DFT results

Q: What does hybrid DFT (HSE06) give for As2TeSe2 (P21/c)?
A: The calculated band gap Eg is 1.6 eV.
As measured, As2TeSe2 (amorphous) has an optical gap of 1.01 eV (optical absorption edge).

Q: What does r2SCAN+rVV10 give for monoclinic La(CN2)Cl (P21/m, monoclinic)?
A: The calculated band gap Eg is 3.7 eV.

Q: What does hybrid DFT (HSE06) give for BiBO3 (P6322)?
A: The calculated band gap Eg is 3.8 eV.

Task: estimate the hybrid DFT (HSE06) result for cubic Ba2MgF6 (barium magnesium fluoride) (Fm-3m, cubic).
Answer: calculated band gap Eg 8.7 eV

Task: estimate the DFT (r2SCAN) result for monoclinic Zn3Ta2O8 (zinc tantalum oxide) (C2/c, monoclinic).
Answer: calculated band gap Eg 4.3 eV
Measurements on it find a band gap of 4.5 eV (powder, UV-Vis diffuse reflectance).

Task: estimate the hybrid DFT (HSE06) result for MgCo2S4 (Fd-3m).
Answer: calculated band gap Eg 1.9 eV

Q: What does hybrid DFT (HSE06) give for tetragonal RbSrSb (rubidium strontium antimonide) (P4/nmm, tetragonal)?
A: The calculated band gap Eg is 1.8 eV.

Q: What does DFT (r2SCAN) give for Cs3Li3As2 (P-62m)?
A: The calculated band gap Eg is 0.4 eV.

Q: What does hybrid DFT (HSE06) give for tetragonal BiCuGa2Te2 (bismuth copper gallium telluride) (I-4m2, tetragonal)?
A: The calculated band gap Eg is 0.0 eV.

Task: estimate the DFT (r2SCAN) result for rhombohedral sodium sulfhydrate (R3m, rhombohedral).
Answer: calculated band gap Eg 3.9 eV

Q: What does hybrid DFT (HSE06) give for tetragonal RbAlI4 (rubidium aluminum iodide) (P42/nmc, tetragonal)?
A: The calculated band gap Eg is 3.9 eV.

Task: estimate the hybrid DFT (HSE06) result for CF2 (Pnma).
Answer: calculated band gap Eg 6.9 eV

Task: estimate the DFT (r2SCAN) result for rhombohedral TiTaC2 (titanium tantalum carbide) (R-3m, rhombohedral).
Answer: calculated band gap Eg 0.0 eV

Q: What does hybrid DFT (HSE06) give for monoclinic Ag2SnTe3 (silver tin telluride) (Cc, monoclinic)?
A: The calculated band gap Eg is 0.4 eV.
In the lab, Ag2SnTe3 (phase not stated) shows a band gap of 0.08 eV (thermal gap, transport).

Q: What does hybrid DFT (HSE06) give for orthorhombic CsLuHf2O6 (cesium lutetium hafnium oxide) (Cmcm, orthorhombic)?
A: The calculated band gap Eg is 6.2 eV.

Task: estimate the DFT-PBE result for orthorhombic cesium strontium chloride (Imma, orthorhombic).
Answer: calculated band gap Eg 5.2 eV

Task: estimate the DD-r2SCANH result for monazite-type anhydrous calcium sulfate.
Answer: calculated band gap Eg 10.6 eV

Q: What does hybrid DFT (HSE06) give for monoclinic Tl2Hg3Se3S (C2, monoclinic)?
A: The calculated band gap Eg is 1.9 eV.

Q: What does hybrid DFT (HSE06) give for triclinic CuMnF4 (copper manganese fluoride) (P-1, triclinic)?
A: The calculated band gap Eg is 2.4 eV.

Q: What does hybrid DFT (HSE06) give for SiC (Pbca)?
A: The calculated band gap Eg is 3.5 eV.
Measurements on SiC (4H, P63mc) find a band gap of 3.26 eV (indirect).

Q: What does hybrid DFT (HSE06) give for tetragonal sodium tetrahydridogallate (I-4, tetragonal)?
A: The calculated band gap Eg is 5.9 eV.

Task: estimate the hybrid DFT (HSE06) result for rhombohedral KHoS2 (potassium holmium sulfide) (R-3m, rhombohedral) (remark: 4f levels left out).
Answer: calculated band gap Eg 3.1 eV

Q: What does r2SCAN+rVV10 give for monoclinic Ca3Al2As4 (calcium aluminum arsenide) (C2/c, monoclinic)?
A: The calculated band gap Eg is 1.4 eV.

Q: What does hybrid DFT (HSE06) give for orthorhombic rubidium tribromoplumbate (Pnma, orthorhombic)?
A: The calculated band gap Eg is 4.2 eV.

Task: estimate the DD-r2SCANH with spin-orbit coupling result for tetragonal Hg2GeSe4 (I-4, tetragonal).
Answer: calculated band gap Eg 1.2 eV
Experiment gives it a band gap of 1.17 eV (low-temperature tetragonal).

Task: estimate the DFT (r2SCAN) result for BaGdCuTe2Se (Cmcm).
Answer: calculated band gap Eg 0.9 eV

Task: estimate the hybrid DFT (HSE06) result for hexagonal Mg3BrCl5 (P63cm, hexagonal).
Answer: calculated band gap Eg 6.6 eV

Q: What does r2SCANh give for hexagonal KCuTh(CN2)3 (P63, hexagonal)?
A: The calculated band gap Eg is 3.5 eV.

Q: What does hybrid DFT (HSE06) give for monoclinic Y3O3ICl2 (C2/m, monoclinic)?
A: The calculated band gap Eg is 4.6 eV.

Task: estimate the DFT (r2SCAN) result for orthorhombic silicon(IV) sulfide.
Answer: calculated band gap Eg 3.3 eV

Q: What does GW (G0W0 from HSE06) give for half-Heusler LiCdSb (start: HSE06)?
A: The calculated band gap Eg is 1.1 eV.

Task: estimate the DFT (r2SCAN) result for hexagonal AuCrS2 (gold chromium sulfide) (P63/mmc, hexagonal).
Answer: calculated band gap Eg 1.2 eV